[LDA] Mg2CdZnO4 (#156), ordered P3m1 structure with 20% unlike-atom pairs (remark: doubtful: it includes the strain energy of another functional's geometry): E − E(P3m1 order, 40% unlike pairs) = 5.853 meV per atom
[PET-OMat-S (machine-learned potential)] ZrTiNbN3 (#107): bulk elastic modulus = 247 GPa
[PBE] Ga5Al2P2As5 (#160), +3% strain applied along the [1-100] axis: lattice parameter a = 4.095 angstrom, length of lattice vector c = 68.48 angstrom, ρ = 4.285 g/cm3, average nearest-neighbor distance = 2.448 angstrom, distance from aluminum to the closest atom in its first coordination shell = 2.439 angstrom, longest Al–X distance (X = first-shell neighbor) = 2.495 angstrom
[rev-vdW-DF2] InBr (#63), +2% strain applied along the [100] axis: E_strain = 0.501 meV per atom, uniaxial stress σ (positive in tension) = 0.277 GPa
[RPBE] MoSeTe, two-dimensional structure, +4.5% equibiaxial in-plane strain (remark: doubtful): mean density of states in a window of roughly ±0.2 eV centred on EF = 0.295 states/eV per atom
[RPBE] B3 ZnO, biaxially strained by -2% in the (111) plane: E_strain = 7.436 meV per atom, average in-plane stress (tensile positive) = -4.506 GPa
[PET-MAD-S 1.6 (machine-learned potential)] Hf3Nb2O10 (#139), biaxially strained by +1.2% in the (001) plane: average volume per atom = 10.8 Å3/atom
[PBE] CoAl2 (#65), under 5 GPa pressure: mean density of states in a window of roughly ±0.2 eV centred on EF = 0.403 states/eV per atom
[PBEsol] Zn3S2Se (#119), biaxially strained by -0.5% in the (001) plane: average volume per atom = 20.1 Å3/atom
[PET-OMat-S (machine-learned potential)] Nb2CoNi (#47): Voigt–Reuss–Hill shear modulus = 39.24 GPa, modulus of elasticity (Hill average) = 110.1 GPa, Poisson's ratio (Voigt–Reuss–Hill average) = 0.403, isotropic aggregate VP = 5.230 km/s, S-wave velocity of the polycrystalline material = 2.110 km/s, Debye temperature ΘD from the average sound velocity = 293.1 K
[PBE] CoNi4Si10 (#12), biaxially strained by -0.5% in the (001) plane: mean density of states in a window of roughly ±0.4 eV centred on EF = 0.231 states/eV per atom, E_strain = 0.490 meV per atom, average in-plane stress (tensile positive) = -1.041 GPa
[r²SCAN+D3(BJ)] CuF2 (#61), -1% strain applied along the [100] axis: largest local magnetic moment (spin contribution) = 0.742 μB, E_strain = 0.281 meV per atom, uniaxial stress σ (positive in tension) = -0.806 GPa [measured: CuF2 (P21/c): ordered moment 0.75 μB (for Cu, at 1.9 K, by neutron diffraction, on a powder)]
[optB88-vdW] WMoS4 (#187), biaxially strained by +3% in the (0001) plane: direction-averaged hole mass mh (harmonic mean) = 0.578 mₑ
[r²SCAN] MnCo2NiB4 (#6): net magnetic moment μ = 0.14 μB/atom
[rev-vdW-DF2] W2SeTe3 (#156): average volume per atom = 25.0 Å3/atom
[GFN1-xTB (tight binding)] CoNiSi2 (#123), (100) biaxial strain, ε∥ = -3.6%, ε⊥ = 0 (remark: without LO-TO splitting): highest phonon wavenumber at q = 0 (without LO–TO splitting) = 391 cm-1
[PBEsol] LiYTe2 (#166): elastic stiffness coefficient c33 = 57.24 GPa, elastic stiffness coefficient c44 = 19.76 GPa, Poisson's ratio (Voigt–Reuss–Hill average) = 0.247, isotropic aggregate VP = 3.540 km/s, S-wave velocity of the polycrystalline material = 2.051 km/s, Debye temperature ΘD from the average sound velocity = 224.7 K
[revTPSS] NiAs-type CrTe (P63/mmc) (remark: doubtful: it includes the strain energy of another functional's geometry): formation energy from the elements = -0.04 eV per atom
[PBEsol] Ge3Si2C3 (#6), biaxially strained by +2.4% in the (100) plane (remark: doubtful): E_strain = 10.73 meV per atom
[PBEsol+U] Ba3Ti2SnO9 (#65), under 5 GPa pressure: calculated Eg = 2.58 eV
[MACE-MPA-0 (machine-learned potential)] TeMoO6 (P4/mmm), at 2.5 GPa: average volume per atom = 13.9 Å3/atom
[r²SCAN] Sc2Ge2O5 (#164) (remark: doubtful): direction-averaged hole mass mh (harmonic mean) = 1.862 mₑ
[PBE] Ta3GeSi5 (#8): avg. NN distance at the Ta site (10 neighbors) = 2.721 angstrom
[r²SCAN] Bi5AsSe4Te5 (#156) (remark: doubtful: the gap is so narrow that the bands may be inverted): direction-averaged hole mass mh (harmonic mean) = 0.269 mₑ
[PET-OMat-S (machine-learned potential)] TaSiC2 (#186): bulk elastic modulus = 192 GPa
[rigid-ion Morse (force field)] SnGeO4 (#65), +2.4% strain applied along the [010] axis: E_strain = 8.235 meV per atom, uniaxial stress σ (positive in tension) = 10.02 GPa
[PBE] HfSnS4 (#65): longest Sn–X distance (X = first-shell neighbor) = 2.690 angstrom
[LDA] K3P (P63/mmc), +1.8% shear strain between [1-100] and [0001]: calculated Eg = 0.33 eV
[PBE] Ag2TaNbO6 (R3) (remark: doubtful: it includes the strain energy of another functional's geometry): formation energy from the elements = -1.93 eV per atom
[CHGNet 0.3.0 (machine-learned potential)] Ga2Si2O7 (#227), under 6 GPa pressure: average volume per atom = 8.6 Å3/atom
[PBE] RbOs2O6 (Fd-3m): average volume per atom = 14.7 Å3/atom [measured: volume 14.34 Å³/atom (2 K, diffraction)]
[PBEsol] Sc2InAl2N5 (#160), ordered R3m structure with 12% unlike-atom pairs: direction-averaged hole mass mh (harmonic mean) = 0.739 mₑ, E − E(R-3m order, 0% unlike pairs) = -9.198 meV per atom